DFT results

1. HoSb (space group Fm-3m): PBEsol near-Fermi-level density of states (DOS, window half-width ≈ 0.2 eV) 8.827 states/eV per atom, Fermi-surface average of v_F 0.318 10⁵ m/s, DOS spin polarization near E_F -96.48 %, maximum spin magnetic moment on a single atom 3.609 μ_B; vs measured: ordered moment 9.3 μB (powder, for Ho, neutron diffraction)
2. Au8Sn (space group I4/mmm), (001) surface, 6.1 Å film: PBEsol near-Fermi-level density of states (DOS, window half-width ≈ 0.2 eV) 0.296 states/eV per atom
3. Ni₂V₃ (space group No. 139), (110) facet, 3.5 Å film: PBEsol near-Fermi-level density of states (DOS, window half-width ≈ 0.2 eV) 1.458 states/eV per atom
4. Cu₄RuY₅, slab cut parallel to the (110) plane, about 7 Å thick: r2SCAN near-Fermi-level density of states (DOS, window half-width ≈ 0.2 eV) 0.761 states/eV per atom
5. In₂ZnZr₃ (space group No. 123), (110) facet, 8.7 Å film: r2SCAN near-Fermi-level density of states (DOS, window half-width ≈ 0.2 eV) 0.952 states/eV per atom
6. AlCu₂LaMg (space group No. 119): HSE06 near-Fermi-level density of states (DOS, window half-width ≈ 0.2 eV) 0.665 states/eV per atom
7. Ta₂Ti (space group No. 139), (110) facet, 7.0 Å film: r2SCAN near-Fermi-level density of states (DOS, window half-width ≈ 0.2 eV) 1.570 states/eV per atom
8. PdNi (space group P3m1): WC near-Fermi-level density of states (DOS, window half-width ≈ 0.2 eV) 1.641 states/eV per atom, Fermi-surface average of v_F 2.234 10⁵ m/s, DOS spin polarization near E_F -71.27 %, maximum spin magnetic moment on a single atom 0.802 μ_B
9. Ag₂F₆GaPd (space group No. 2), (110) facet, 9.7 Å film: PBEsol (remark: doubtful: the cells may differ in a second way, such as a distortion that only some of them made, so their differences needn't come from the stated change) near-Fermi-level density of states (DOS, window half-width ≈ 0.2 eV) 0.333 states/eV per atom
10. Al₅CoPd₄ (space group No. 123), (101) facet, 5.8 Å film: PBEsol near-Fermi-level density of states (DOS, window half-width ≈ 0.2 eV) 0.553 states/eV per atom, DOS spin polarization near E_F 1.62 %, maximum spin magnetic moment on a single atom 0.134 μ_B
11. Al₄Co₅Ta (space group No. 123): optB86b-vdW near-Fermi-level density of states (DOS, window half-width ≈ 0.2 eV) 0.396 states/eV per atom
12. RuV₅W₄, slab cut parallel to the (101) plane, about 9 Å thick ({510} on the underlying cubic axes), with Cr for the outermost V: LDA near-Fermi-level density of states (DOS, window half-width ≈ 0.2 eV) 0.932 states/eV per atom, DOS spin polarization near E_F 10.45 %, maximum spin magnetic moment on a single atom 2.961 μ_B
13. Ag₃Mg₄Rh₂ (space group No. 164): PBEsol near-Fermi-level density of states (DOS, window half-width ≈ 0.2 eV) 0.315 states/eV per atom
14. Au₂NpSi₂ (space group No. 139), (100) facet, 4.2 Å film: PBEsol near-Fermi-level density of states (DOS, window half-width ≈ 0.2 eV) 1.530 states/eV per atom, DOS spin polarization near E_F 79.45 %, maximum spin magnetic moment on a single atom 3.855 μ_B
15. Hf₄Ru₅Y (space group No. 123): LDA near-Fermi-level density of states (DOS, window half-width ≈ 0.2 eV) 0.243 states/eV per atom
16. AlY₃ (space group No. 221): LDA near-Fermi-level density of states (DOS, window half-width ≈ 0.2 eV) 1.242 states/eV per atom, Fermi-surface average of v_F 2.912 10⁵ m/s
17. Nb₂O₈TiW (space group No. 65), (010) facet, 6.9 Å film: PBEsol near-Fermi-level density of states (DOS, window half-width ≈ 0.2 eV) 0.718 states/eV per atom
18. IrMgSc₂ (space group No. 123), (110) facet, 17.6 Å film: r2SCAN (remark: doubtful) near-Fermi-level density of states (DOS, window half-width ≈ 0.2 eV) 0.562 states/eV per atom
19. GaLa₂NiSi₂ (space group No. 44), (010) facet, 4.2 Å film: PBEsol near-Fermi-level density of states (DOS, window half-width ≈ 0.2 eV) 0.761 states/eV per atom
20. TaNiAl2, (110) film, about 8 Å thick (on the ordered crystal's own axes), with Ge for the outermost Al: HSE06 (remark: doubtful) near-Fermi-level density of states (DOS, window half-width ≈ 0.2 eV) 0.221 states/eV per atom
21. Co₄PtRh₂ (space group No. 160), (112̄0) facet, 5.2 Å film: r2SCAN near-Fermi-level density of states (DOS, window half-width ≈ 0.2 eV) 0.761 states/eV per atom, DOS spin polarization near E_F -59.04 %, maximum spin magnetic moment on a single atom 2.166 μ_B
22. ScTa2Ru (space group Immm), (010) surface, 6.7 Å film: PBEsol near-Fermi-level density of states (DOS, window half-width ≈ 0.2 eV) 1.053 states/eV per atom
23. BaH₄Ti (space group No. 166), (112̄0) facet, 6.9 Å film: r2SCAN near-Fermi-level density of states (DOS, window half-width ≈ 0.2 eV) 0.375 states/eV per atom
24. C₂NTi₈ (space group No. 12), (001) facet, 13.4 Å film: AM05 near-Fermi-level density of states (DOS, window half-width ≈ 0.2 eV) 0.993 states/eV per atom
25. Au₃Nb₂ (space group No. 139): r2SCAN near-Fermi-level density of states (DOS, window half-width ≈ 0.2 eV) 0.648 states/eV per atom
26. Mo₂Nb₃W (space group No. 74), (001) facet, 20.3 Å film: PBEsol near-Fermi-level density of states (DOS, window half-width ≈ 0.2 eV) 0.728 states/eV per atom
27. Al₂GaHf₃NiPd₂, slab cut parallel to the (010) plane, about 12 Å thick ({10-10} on the underlying hexagonal axes), with Au for the outermost Pd: MGGAC near-Fermi-level density of states (DOS, window half-width ≈ 0.2 eV) 0.502 states/eV per atom
28. AlC₂Hf₄Se (space group No. 187), (112̄0) facet, 5.0 Å film: HSE06 near-Fermi-level density of states (DOS, window half-width ≈ 0.2 eV) 0.455 states/eV per atom
29. Al₃CrGe₂La₃ (space group No. 189), (101̄0) facet, 18.6 Å film: r²SCAN+rVV10 near-Fermi-level density of states (DOS, window half-width ≈ 0.2 eV) 0.326 states/eV per atom, DOS spin polarization near E_F -14.00 %, maximum spin magnetic moment on a single atom 3.565 μ_B
30. Sb₆Y₅Zr (space group No. 12), (010) facet, 12.8 Å film: PBEsol near-Fermi-level density of states (DOS, window half-width ≈ 0.2 eV) 0.340 states/eV per atom
31. Au₄Cu₃InSn₄ (space group No. 12), (100) facet, 19.9 Å film: HSE06 near-Fermi-level density of states (DOS, window half-width ≈ 0.2 eV) 0.274 states/eV per atom
32. La₂MgY (space group No. 12): r2SCAN near-Fermi-level density of states (DOS, window half-width ≈ 0.2 eV) 1.185 states/eV per atom